First-principles data

In3AlN4 (Pmm2) by LDA → calculated widest gap in the density of states around EF 0.329 eV, calculated energy of the lowest unoccupied state relative to the highest occupied state 0.329 eV
Ca3OSi (No. 74), calcium-site sodium (11-fold site), 1/18 substitution by HSE06 → calculated widest gap in the density of states around EF 0.467 eV, calculated energy of the lowest unoccupied state relative to the highest occupied state 0.000 eV [lab value: undoped Ca3OSi (Imma): band gap 0.87 eV (powder, diffuse reflectance)]